DFT results

We ran r²SCAN on AuCaO$_{2}$ (space group C2/m) and found that its volume is 14.1 Å³/atom.
We ran PET-MAD-S 1.6+D3(BJ) (machine-learned potential) on Zn$_{5}$MgO$_{6}$ (space group P31m) and found that its volume is 11.7 Å³/atom.
Measurements on PbPt (P63/mmc) find a volume of 21.49 Å³/atom (diffraction). We ran r²SCAN+SOC on hexagonal PbPt and found that its volume is 22.1 Å³/atom.
We ran GGA-PBEsol on VMo$_{3}$ (space group Cmcm) and found that its volume is 14.7 Å³/atom.
We ran GGA-PBEsol on ScLaPS (space group R3m) and found that its volume is 21.4 Å³/atom.
We ran HSE06 on Mn$_{4}$FeGe$_{3}$ (space group P4/mmm) (remark: doubtful) and found that its volume is 16.4 Å³/atom.
When ZrCd$_{2}$O$_{4}$ (space group Imma) is calculated with GGA-PBEsol, the volume is 14.1 Å³/atom.
When GaAgS2 (I-42d) is measured, the volume is 21.15 Å³/atom (diffraction). We ran optB88-vdW on tetragonal GaAgS$_{2}$ and found that its volume is 22.6 Å³/atom.
When GaHf$_{2}$Ti (space group P4/mmm) is calculated with r²SCAN+SOC, the volume is 18.5 Å³/atom.
When Cu2CdSnSSe3 (space group Cm) is calculated with r²SCAN50, the volume is 23.6 Å³/atom.
We ran PET-OMat-S (machine-learned potential) on ZnIn$_{2}$Zr (space group I4/mmm) and found that its volume is 21.1 Å³/atom.
When ordered Si$_{0.5}$Sn$_{0.5}$ (space group P6$_{3}$mc) (external pressure of 2 GPa) is calculated with PET-MAD-S 1.6+D3(BJ) (machine-learned potential), the volume is 26.2 Å³/atom.
As measured, GaCuS2 (I-42d) has a volume of 18.75 Å³/atom (diffraction). When chalcopyrite GaCuS$_{2}$ is calculated with PET-OMAD-S (machine-learned potential), the volume is 18.3 Å³/atom.
Measurements on Mg2GeO4 (Fd-3m) find a volume of 10.01 Å³/atom (diffraction). We ran r²SCAN+D3(BJ)-ATM on gamma-Mg$_{2}$GeO$_{4}$ and found that its volume is 9.9 Å³/atom.
When La2Se3 (space group R-3c) is calculated with GGA-PBEsol, the volume is 32.3 Å³/atom.
When CuNiSr$_{2}$ (space group R3m) is calculated with MACE-MPA-0 (machine-learned potential), the volume is 30.6 Å³/atom.
Experimentally, InTe (Fm-3m) has a volume of 29.22 Å³/atom (diffraction). We ran PET-OMAD-S+D3(BJ) (machine-learned potential) on InTe (space group R$\bar{3}$m) and found that its volume is 32.9 Å³/atom.
When CuKTe (P63/mmc) is measured, the volume is 28.57 Å³/atom (diffraction). When CuKTe (space group Cmcm) is calculated with r²SCAN, the volume is 41.6 Å³/atom.
We ran LDA on Al$_{2}$GaBN$_{4}$ (space group I$\bar{4}$) (external pressure of 8 GPa) and found that its volume is 8.9 Å³/atom.
As measured, SrHfF6 (P21/c) has a volume of 15.94 Å³/atom (293 K, diffraction). We ran r²SCAN+D3(BJ)-ATM on SrHfF6 (space group R-3m) and found that its volume is 14.0 Å³/atom.
When ordered Ge$_{0.5}$Si$_{0.5}$C (space group R3m) (external pressure of 15 GPa) is calculated with GGA-PBEsol, the volume is 10.8 Å³/atom.
When Ag2LiInBr2Cl4 (space group P1) is calculated with vdW-DF-C09, the volume is 23.5 Å³/atom.
When ReRbCl$_{6}$ (space group R$\bar{3}$) is calculated with GGA-PBEsol, the volume is 26.2 Å³/atom.
We ran GGA-PBEsol on Zn$_{3}$Mg$_{2}$SSe$_{4}$ (space group R3m) and found that its volume is 23.1 Å³/atom.
We ran HSE06 on GaIn$_{4}$P$_{2}$Sb$_{3}$ (space group R3m) (biaxially strained by +1.6% in the (0001) plane) and found that its volume is 30.7 Å³/atom.
We ran PET-OMAD-S+D3(BJ) (machine-learned potential) on AlBAs$_{2}$ (space group P$\bar{4}$m2) (biaxially strained by +0.5% in the (001) plane) and found that its volume is 17.7 Å³/atom.
When Pd7In (space group I4/mmm) (+3% uniaxial strain along [100]) is calculated with HSE06, the volume is 15.4 Å³/atom.
We ran MACE-MPA-0 (machine-learned potential) on AlCu$_{2}$Pt (space group F$\bar{4}$3m) and found that its volume is 13.4 Å³/atom.
When YGaTe3 (space group Cmc21) is calculated with r²SCAN+D3(BJ)-ATM, the volume is 34.2 Å³/atom.
We ran GGA-PBEsol on GeSSe (space group Cc) and found that its volume is 25.3 Å³/atom.
We ran HSE06 on AuAs$_{3}$O$_{8}$ (space group C2/m) and found that its volume is 15.1 Å³/atom.
When ZnHgMg$_{2}$TeSe$_{3}$ (space group Pmm2) is calculated with r²SCAN, the volume is 27.8 Å³/atom.